| compound | space group | system | theory | remark | cell volume per atom [Å³ per atom] | experiment |
|---|---|---|---|---|---|---|
| hexagonal Li2SrHfGe2 (lithium strontium hafnium germanide) | P-62m | - | PBE | - | 20.5 | - |
| hexagonal ReSnSe4 (rhenium tin selenide) | P-6m2 | - | LDA | - | 22.0 | - |
| tausonite (TiSrO3) | - | under 10 GPa pressure | rigid-ion Morse (force field) | - | 11.5 | TiSrO3 (Pm-3m) at ambient pressure: volume 11.91 Å³/atom (diffraction) |
| orthorhombic Ti2WRu3 intermetallic | Cmmm | -1% axial strain in the [100] direction | PBE | - | 14.7 | - |
| tetragonal CoNiSn4 intermetallic | P4/nmm | - | MACE-MPA-0 (machine-learned potential) | - | 20.2 | - |
| orthorhombic TaWO5 (tantalum tungsten oxide) | Amm2 | (100) in-plane biaxial strain of +3% | PET-OMAD-S (machine-learned potential) | - | 14.2 | - |
| Hf3ZrO8 | P-4m2 | - | PET-MAD-S 1.6 (machine-learned potential) | - | 11.2 | - |
| monoclinic CdP4 (cadmium phosphide) | P21/c | - | PBEsol | - | 20.1 | volume 20.67 Å³/atom (diffraction) |
| scheelite-type ZrSiO4 | - | - | rigid-ion Morse (force field) | - | 9.9 | volume 9.81 Å³/atom (diffraction) |
| anatase-type ZrO2 | I41/amd | - | PBEsol | - | 14.2 | ZrO2 (P21/c): volume 11.88 Å³/atom (diffraction) |
| orthorhombic TiMnO4 (titanium manganese oxide) | Pmn21 | - | CHGNet 0.3.0 (machine-learned potential) | not the ground state | 11.2 | - |
| trigonal MnVP2 (manganese vanadium phosphide) | P-3m1 | - | PBEsol | - | 12.4 | - |